First-principles data

diamond (C), (001) biaxial strain, ε = +1.2%
functional: SCC-DFTB (tight binding)
average volume per atom: 5.7 Å3/atom
expt.: unstrained C (Fd-3m): volume = 5.67 Å³/atom (diffraction)

monoclinic indium lithium oxide (In3Li5O4) (C2/m)
functional: vdW-DF-cx
average volume per atom: 15.2 Å3/atom

monoclinic Ga1 In3 P3 Sb1 (Pm), under uniaxial strain of -1% in the [010] direction
functional: DFT-LDA
average volume per atom: 25.5 Å3/atom

AuIn2 (Fm-3m)
functional: GGA-PBE
average volume per atom: 25.0 Å3/atom
expt.: volume = 22.91 Å³/atom (diffraction)

hexagonal B7 N8 Sb1 (P-6m2)
functional: r²SCAN+D3(BJ)
average volume per atom: 10.5 Å3/atom

Fe2AlB2 (Cmmm), +1.6% biaxial strain in the (001) plane
functional: MACE-MPA-0 (machine-learned potential)
average volume per atom: 8.8 Å3/atom
expt.: unstrained Fe2AlB2 (Cmmm): volume = 9.28 Å³/atom (diffraction)

monoclinic intermetallic Ru2PtNi (P2/m)
functional: GGA-PBE
average volume per atom: 13.6 Å3/atom

orthorhombic silver copper bromide (AgCu2Br3) (Cmcm)
functional: r2SCAN meta-GGA
average volume per atom: 25.7 Å3/atom

cubic samarium oxide (SmO) (Fm-3m), P = 3 GPa
functional: LAK
average volume per atom: 16.3 Å3/atom
expt.: SmO (Fm-3m) at ambient pressure: volume = 15.52 Å³/atom (diffraction)

orthorhombic lanthanum praseodymium chromium oxide (LaPrCr2O6) (Pmc21)
functional: PBE+U
average volume per atom: 12.2 Å3/atom

rhombohedral gallium antimonide (GaSb) (R-3m)
functional: CHGNet 0.3.0 (machine-learned potential)
average volume per atom: 30.2 Å3/atom

HfTi4N5 (I4/m)
functional: PET-OMat-S (machine-learned potential)
average volume per atom: 10.1 Å3/atom

Zr2CAl MAX phase (P63/mmc)
functional: GGA-PBE
average volume per atom: 17.4 Å3/atom

BiAlO3 (R3m), -1% biaxial strain in the (0001) plane
functional: GGA-PBE
average volume per atom: 11.3 Å3/atom

YCrO3 (R3c)
functional: SevenNet-0 (machine-learned potential)
average volume per atom: 11.6 Å3/atom

orthorhombic ordered Cd0.5Zn0.5Bi2 (F222)
functional: PET-OMat-S (machine-learned potential)
average volume per atom: 33.9 Å3/atom